Simulation summary

* MoPdSi [Pnma]: MACE-MPA-0 (machine-learned potential) (remark: doubtful: it relaxed to a cell whose proportions differ from the given one's by over 8%) V/N 13.9 Å^3/atom
* F₆In₂Sn [#12]: RS-DDH calculated minimum direct band gap 3.896 eV, median optical transition energy 7.043 eV
* CaMnO2 [P4/mmm], spins parallel: WC magnetic moment per atom 0.83 μ_B/atom
* Ba₆GeO₂Si [#123]: GGA-PBEsol stiffness matrix element C44 24.77 GPa, ν (Hill average) 0.239, speed of sound (longitudinal, polycrystalline) 3.851 km s⁻¹, transverse wave speed c_T in a polycrystalline solid 2.256 km s⁻¹, Debye characteristic temperature from elastic data 240.4 K
* AsBIn₂P₂ [#8]: PET-MAD-S 1.6 (machine-learned potential) Debye characteristic temperature from elastic data 352.7 K
* AgCu4AuSn2 [Pmm2]: GGA-PBEsol V/N 15.4 Å^3/atom
* AgInOS [P21/c], on the lattice of AgGaOS: HSE calculated minimum direct band gap 1.318 eV, median optical transition energy 5.655 eV
* Ba5Bi2OSe [P4/mmm]: GGA-PBEsol hole eff. mass (directional harmonic avg.) 0.160 m_0, Voigt–Reuss–Hill shear modulus 20.41 GPa, E_VRH 51.49 GPa, stiffness matrix element C11 69.30 GPa, stiffness matrix element C12 20.03 GPa
* BaCaO₆Ti₂ [#99]: r2SCAN0 calculated E_g 4.37 eV
* CsGe₂H₆K [#6]: r2SCAN+rVV10 V/N 18.8 Å^3/atom
* N [Immm]: HSE06+D3 calculated minimum direct band gap 9.728 eV, median optical transition energy 13.89 eV [lab value: N2 (Pa-3): optical gap = 8.5 eV (film, 6 K, VUV absorption)]
* Ni2PdAl [P4/mmm]: OFR2 near-Fermi-level density of states (DOS, window half-width ≈ 0.2 eV) 0.725 states/eV per atom, ⟨v_F⟩ 2.947 10⁵ m/s, spin polarization P close to the Fermi level -55.46 %, maximum atom-resolved spin moment 0.357 μ_B
* InPd₆Te [#123], +2% [110] uniaxial strain: r2SCAN+SOC near-Fermi-level density of states (DOS, window half-width ≈ 0.2 eV) 0.450 states/eV per atom, elastic strain energy 2.291 meV per atom, uniaxial tensile stress (negative in compression) 2.144 GPa
* Cl₆GaRu [#148], (0001) in-plane biaxial strain of -1.5%: r²SCAN magnetic moment per atom 0.12 μ_B/atom
* C₂Cr₃HfN₂ [#166]: HISS (remark: not the ground state) near-Fermi-level density of states (DOS, window half-width ≈ 0.2 eV) 0.210 states/eV per atom, spin polarization P close to the Fermi level 88.85 %, maximum atom-resolved spin moment 2.760 μ_B
* Ba₃Cu₆Ge₂Si [#12], biaxially strained by +2.25% in the (001) plane, cell otherwise fixed: r²SCAN near-Fermi-level density of states (DOS, window half-width ≈ 0.4 eV) 0.371 states/eV per atom, mean in-plane normal stress in the tension-positive convention 3.889 GPa
* AlMn₆Pt [#200]: r2SCAN+rVV10 calculated E_g 0.00 eV
* Sr3Nb2TiO9 [P-3m1]: GAM V/N 13.2 Å^3/atom
* TaW3Cu2 [Cmmm], +3% uniaxial strain along [010]: HSE calculated E_g 0.00 eV
* InSb3S2Te4 [Pm], +2% biaxial strain in the (001) plane: HSE06+D3 V/N 30.7 Å^3/atom
* Ge₃N₄O₂Si [#1], (001) in-plane biaxial strain of +1.5%: r²SCAN CBM effective mass 0.37 m_0
* Sb₂SeTe₂ [#71]: r²SCAN V/N 31.7 Å^3/atom [lab value: Sb2SeTe2 (R-3m): volume = 30.32 Å³/atom (302 K, diffraction)]
* B₂Bi₅Ga₂In [#160]: GGA-PBEsol V/N 28.2 Å^3/atom
* CoCuIrNi [#156]: GGA-PBEsol E_f 0.09 eV per atom
* CrRh₃ [#221]: MN15-L (remark: doubtful) magnetic moment per atom 0.53 μ_B/atom
* Nb3B4 [Immm], -1% biaxial strain in the (100) plane: HSE12s near-Fermi-level density of states (DOS, window half-width ≈ 0.2 eV) 0.246 states/eV per atom, elastic strain energy 4.387 meV per atom, mean in-plane normal stress in the tension-positive convention -6.902 GPa
* CuNpS₂ [#14]: DFT-LDA V/N 17.1 Å^3/atom
* AgGa₂Sc₂ [#127]: DFT-LDA calculated E_g 0.00 eV
* Mg₂Si [#225], +1.6% [111] uniaxial strain: GLLB-SC calculated E_g 0.60 eV [lab value: unstrained Mg2Si (Fm-3m): band gap = 0.77 eV (extrapolated to 0 K)]
* KSbF6 [Fm-3m]: SevenNet-0 (machine-learned potential) bulk modulus B 7 GPa
* BaCrO₄ [#88]: r²SCAN V/N 15.7 Å^3/atom [lab value: BaCrO4 (Pnma): volume = 15.38 Å³/atom (diffraction)]
* CaCo₃O₁₂V₄ [#204]: GGA-PBEsol magnetic moment per atom 0.39 μ_B/atom